Simulation summary

We ran HSEsol on Ag2TlPO4 (I-42m, #121) (remark: without LO-TO splitting) and found that its highest optical phonon frequency at Γ is 998 cm⁻¹.
We ran GGA-PBEsol on BaSrZn (F-43m, #216) and found that its elastic stiffness constant C44 is 3.47 GPa, its free-carrier plasma energy averaged over all directions is 2.810 eV, its ρ0λ averaged over transport directions is 18.96 10⁻¹⁶ Ω m², its VRH Poisson's ratio is 0.339, its polycrystalline longitudinal sound velocity is 2.522 km s⁻¹ and its polycrystalline shear wave velocity is 1.244 km s⁻¹.
When NbWRuC3 (Cm, #8) is calculated with WC, the average DOS within approximately ±0.2 eV of the Fermi level is 0.304 states/eV per atom.
When unstrained Cu2CdSnSe4 (tetragonal, I-42m) is measured, the band gap is 0.96 eV. When stannite Cu2CdSnSe4 (I-42m) (-3.6% biaxial strain in the (100) plane) is calculated with HSE06 hybrid DFT, the calculated energy gap is 0.66 eV.
When ordered KNaSe0.5Te0.5 (P4mm, #99) is calculated with r2SCAN+D3(BJ), the volume is 30.9 Å3/atom.
Experiment gives TiFe2Al (Fm-3m) a = 5.881 Å (polycrystal, Guinier X-ray powder diffraction). We ran r2SCAN meta-GGA on Heusler TiFe2Al and found that its crystallographic density Dx is 6.375 g/cm³, its ⟨dNN⟩ is 2.508 Å, its unit-cell edge length a is 5.793 Å and its mean distance between the titanium site and the 8 closest atoms is 2.508 Å.
We ran GGA-PBEsol on Cd2Si2P3Sb (C2) and found that its hole eff. mass (directional harmonic avg.) is 0.184 m₀, its Hill shear modulus is 34.35 GPa, its isotropic Young's modulus in the Voigt–Reuss–Hill (VRH) scheme is 88.94 GPa, its VRH Poisson's ratio is 0.295 and its polycrystalline longitudinal sound velocity is 5.118 km s⁻¹.
When Co2Ni3Ag (P4/mmm, #123) ((001)-plane biaxial strain: -1.5%) is calculated with GGA-PBEsol, the average DOS within approximately ±0.2 eV of the Fermi level is 0.972 states/eV per atom, the spin polarization P close to the Fermi level is -69.02 %, the highest spin magnetic moment among all atomic sites is 1.719 μ_B, the strain energy per atom is 3.741 meV per atom and the mean in-plane stress σ∥ (positive = tensile) is -3.836 GPa.
We ran HSE06 hybrid DFT on LaZrN2 (R-3m) and found that its calculated energy gap is 0.00 eV.
We ran r2SCAN meta-GGA on Li2AgSbS4 (I-42m, #121) and found that its calculated direct gap Eg,dir is 1.853 eV.
When Pt3Au6ZnHg2 (Cmm2, #35) ((100)-plane biaxial strain: +2%) is calculated with r2SCAN meta-GGA, the calculated energy gap is 0.00 eV.
We ran DFT-LDA on KSnBrI2 (P21/m) and found that its hole eff. mass (directional harmonic avg.) is 0.703 m₀.